First-principles data

YAgSn2Se4 in P2/m
functional: r2SCAN+SOC
remark: The undoped crystal's own electrons and holes change the coefficient by 10 μV/K or more up to 10¹⁸ per cm³ at 600 K and up to 10¹⁹ at 900 K, and the second set's often at heavier doping and lower temperature too. Those values hang on the gap, and on giving electrons and holes the same relaxation time. r2SCAN usually makes a gap too narrow. HSE06 gives these bands a gap of 0.90 eV
Seebeck coefficient S of the undoped material at 600 K along the principal axis of lowest conductivity: 506 μV K⁻¹
Seebeck coefficient S of the undoped material at 900 K along the principal axis of lowest conductivity: 379 μV K⁻¹

Al9CrO12(BO3)2 in P1
functional: r2SCAN+U and HSE06
position of the strongest infrared absorption band: 1278 cm-1
intensity of the strongest IR band: 1495 km/mol
sum of IR intensities: 23697 km/mol
maximum polar-mode LO frequency ωLO: 1433 cm-1

rock-salt KBr in Fm-3m
functional: r2SCAN and r2SCAN+rVV10
electronic contribution to the dielectric constant: 2.48
ionic permittivity: 2.08
optical refractive index: 1.58
birefringence δ: 0.000
sub-bandgap reflectance: 0.050
electronic dipole polarizability: 5.52 Å³ per formula unit
observed: electronic permittivity = 2.33 (NaCl structure, square of refractive index), refractive index = 1.56 (at 587.6 nm, 295 K)

AuAgBa4O6 in No. 63
functional: DFT (r2SCAN)
static dielectric constant κ: 16.5

SrGeSe2 in No. 26, temp. 300 K
functional: r2SCAN+rVV10
third-order force as a percentage of the second-order force for classical thermal displacements: 20
four-phonon scattering as a percentage of all scattering of heat-carrying phonons: 7
tunnelling contribution as a percentage of thermal conductivity: 6

Mn2Ca3O7 in No. 36
functional: r2SCAN+U and PBEsol+U
piezoelectric stress coefficient e33 maximized over crystal orientation: 0.54 C m⁻²
maximum longitudinal piezoelectric strain coefficient: 3.0 pC/N
maximum shear piezoelectric response d_shear: 3.0 pC/N
abs(dh): 1.1 pC/N
largest longitudinal piezoelectric voltage constant: 11.3 mV m/N
maximum thickness-mode electromechanical coupling coefficient k_t²: 0.4 %

MgS in R3m
functional: DFT (r2SCAN)
piezoelectric stress coefficient e33 maximized over crystal orientation: 0.55 C m⁻²
maximum longitudinal piezoelectric strain coefficient: 10.5 pC/N
maximum shear piezoelectric response d_shear: 14.2 pC/N
abs(dh): 0.8 pC/N
largest longitudinal piezoelectric voltage constant: 157 mV m/N
maximum thickness-mode electromechanical coupling coefficient k_t²: 5.4 %

BaCu2SiS4 in I222
functional: DFT (r2SCAN)
refractive index for polarisation parallel to the a-axis: 2.427
refractive index nb (E ∥ b): 2.306
refractive index for light polarized along the c axis: 2.333

In2TeSe2 in No. 109
functional: r2SCAN+rVV10 and r2SCAN
piezoelectric stress coefficient e33 maximized over crystal orientation: 0.13 C m⁻²
maximum longitudinal piezoelectric strain coefficient: 6.5 pC/N
maximum shear piezoelectric response d_shear: 9.9 pC/N
abs(dh): 1.3 pC/N
largest longitudinal piezoelectric voltage constant: 94.5 mV m/N
maximum thickness-mode electromechanical coupling coefficient k_t²: 0.8 %

AlAgTeSe in No. 24, free holes
functional: r2SCAN+SOC
Seebeck coefficient at 900 K and a carrier concentration of 1e+18 cm⁻³: 740 μV K⁻¹
Seebeck coefficient at 900 K and a carrier concentration of 1e+19 cm⁻³: 542 μV K⁻¹
Seebeck coefficient at 900 K and a carrier concentration of 1e+20 cm⁻³: 347 μV K⁻¹
Seebeck coefficient at 900 K and a carrier concentration of 1e+21 cm⁻³: 169 μV K⁻¹

BaFeSn2F8 in P-1
functional: r2SCAN+U and HSE06
electronic contribution to the dielectric constant: 2.86
ionic permittivity: 11.2
optical refractive index: 1.69
birefringence δ: 0.066
sub-bandgap reflectance: 0.066
electronic dipole polarizability: 17.8 Å³ per formula unit

CoFe7 in No. 71
functional: DFT (PBEsol)
electrical resistivity along the a axis at 300 K: 8.0 micro-ohm cm
ρ (I ∥ b) at 300 K: 7.6 micro-ohm cm
electrical resistivity along the c axis at 300 K: 9.7 micro-ohm cm